{"formula": "Au2SO4", "sg": "Fddd", "case": "sheet, 2 layers", "xc": "HSE06 hybrid DFT", "electron affinity χ [eV]": 3.61}
{"formula": "Si5C", "sg": "Imm2", "case": "(100) surface, 3.5 Å film", "xc": "DFT (PBEsol)", "electron affinity χ [eV]": 4.37}
{"formula": "Bi3SbSeTe5", "sg": "Pm", "case": "free-standing 2D crystal, 1 layer thick", "xc": "PBE+D3", "remark": "doubtful", "electron affinity χ [eV]": 3.60}
{"formula": "Bi3SbSe3Te3", "case": "free-standing 2D crystal", "xc": "HSE06 hybrid DFT", "remark": "doubtful", "electron affinity χ [eV]": 4.73}
{"formula": "In2Ga4SeS5", "case": "sheet", "xc": "r2SCAN meta-GGA", "remark": "doubtful", "electron affinity χ [eV]": 4.02}
{"formula": "GeS2", "sg": "P42/nmc", "case": "free-standing 2D crystal, 2-layer", "xc": "PBE+D3(BJ)", "electron affinity χ [eV]": 4.37}
{"formula": "BSbO4(100) surface", "sg": "I-4", "case": "4.8 Å thick film", "xc": "DFT (PBEsol)", "electron affinity χ [eV]": 2.98}
{"formula": "KCl(001) surface", "case": "9.4 Å thick film", "xc": "r2SCAN meta-GGA", "electron affinity χ [eV]": 0.74, "measured": "KCl (Fm-3m): electron affinity 0.38 eV (single crystal, additively coloured crystal with K colloids, 300-450 C, assuming metal work function 2.2 eV, electronic conductivity temperature dependence)"}
{"formula": "ordered Si0.5Ge0.5(001) surface", "sg": "Pmma", "case": "11.2 Å layer with hydrogen surface passivation", "xc": "DFT (PBE)", "electron affinity χ [eV]": 3.66}
{"formula": "In5N2P3(100) surface", "sg": "Imm2", "case": "5.8 Å thick film", "xc": "DFT (PBE)", "electron affinity χ [eV]": 4.35}
{"formula": "NaBiF4", "sg": "R-3m", "case": "(11-20) surface, 6.2 Å film", "xc": "DFT (PBEsol)", "electron affinity χ [eV]": 2.75}
{"formula": "rhombohedral Bi2Se3", "case": "free-standing 2D crystal, 1 layer thick", "xc": "r2SCAN+rVV10", "electron affinity χ [eV]": 4.98}
{"formula": "w-BN(11-20) surface", "sg": "P63mc", "case": "10.2 Å thick film", "xc": "HSE06@PBE", "electron affinity χ [eV]": 2.10, "measured": "BN (cubic, F-43m): electron affinity -0.3 eV"}
{"formula": "TiO2-II(001) surface", "case": "9.8 Å thick film", "xc": "DFT-LDA", "electron affinity χ [eV]": 4.82, "measured": "TiO2 (phase not stated): electron affinity 4.1 eV (from conduction band minimum versus vacuum)"}
{"formula": "ordered CaSe0.5Te0.5(11-20) surface", "sg": "R3m", "case": "4.7 Å thick film", "xc": "WC", "electron affinity χ [eV]": 2.71}
{"formula": "orthorhombic GeSe", "case": "free-standing 2D crystal, 1 layer thick", "xc": "RPBE", "electron affinity χ [eV]": 3.26, "measured": "GeSe (Pnma): electron affinity 4.27 eV (ionisation energy less the band gap)"}
{"formula": "Mg4PBr5(10-10) surface", "sg": "P-62m", "case": "20.4 Å thick film", "xc": "r2SCAN+rVV10", "electron affinity χ [eV]": 2.99}
{"formula": "ordered In0.5Ga0.5Se0.5Te0.5", "sg": "P3m1", "case": "free-standing 2D crystal, 2-layer", "xc": "DFT-LDA", "electron affinity χ [eV]": 4.03}
{"formula": "GaP(110) surface", "case": "17.5 Å thick film", "xc": "revPBE", "electron affinity χ [eV]": 4.00, "measured": "electron affinity 3.74 eV ((110) face, photoemission ionisation energy less the band gap)"}
{"formula": "ordered Sn0.5Ge0.5SSe", "case": "free-standing 2D crystal", "xc": "DFT (PBE)", "electron affinity χ [eV]": 5.59}
{"formula": "SnS2(001) surface", "sg": "Fd-3m", "case": "5.2 Å thick film", "xc": "DFT (PBE)", "electron affinity χ [eV]": 4.55, "measured": "SnS2 (2H polytype, hexagonal layered, P-3m1): electron affinity 4.16 eV (single crystal, (001) face, 300 K, IPES and XPS secondary electron cut-off)"}
{"formula": "CdSe", "case": "slab cut parallel to the (10-10) plane, roughly 15 angstroms thick", "xc": "DFT (PBE)", "electron affinity χ [eV]": 4.58}
{"formula": "Al2S3(10-11) surface", "sg": "R-3c", "case": "5.0 Å thick film", "xc": "HSEsol", "electron affinity χ [eV]": 4.00}
{"formula": "ordered Ge0.75Si0.25(10-10) surface", "sg": "P63mc", "case": "13.9 Å layer with hydrogen surface passivation", "xc": "PW91", "electron affinity χ [eV]": 3.80}
{"formula": "Al4P3As", "sg": "Cm", "case": "(010) surface, 9.8 Å film", "xc": "DFT (PBE)", "electron affinity χ [eV]": 4.62}
{"formula": "Zn2CdSe3(010) surface", "sg": "Imm2", "case": "18.7 Å thick film", "xc": "DFT (PBE)", "electron affinity χ [eV]": 4.50}
{"formula": "Sb2Se2Te", "sg": "R3m", "case": "sheet, 1 layer", "xc": "DFT-LDA", "remark": "doubtful", "electron affinity χ [eV]": 4.25}
{"formula": "MgSr2B2O6(100) surface", "sg": "C2/m", "case": "12.0 Å thick film", "xc": "DFT (PBE)", "electron affinity χ [eV]": 1.19}
{"formula": "beta-Zn2BaP2(100) surface", "case": "5.9 Å thick film", "xc": "AM05", "electron affinity χ [eV]": 3.44}
{"formula": "beta-Si3N4(0001) surface", "sg": "P63/m", "case": "7.3 Å thick film", "xc": "r2SCAN+D3(BJ)", "electron affinity χ [eV]": 3.54, "measured": "Si3N4 (amorphous): electron affinity 2.1 eV"}
{"formula": "Sr3As4(010) surface", "sg": "Fdd2", "case": "8.9 Å thick film", "xc": "WC", "electron affinity χ [eV]": 2.61}
{"formula": "corundum-type In2O3(0001) surface", "case": "9.8 Å thick film", "xc": "r2SCAN meta-GGA", "electron affinity χ [eV]": 4.91, "measured": "In2O3 (Ia-3): electron affinity 4.45 eV"}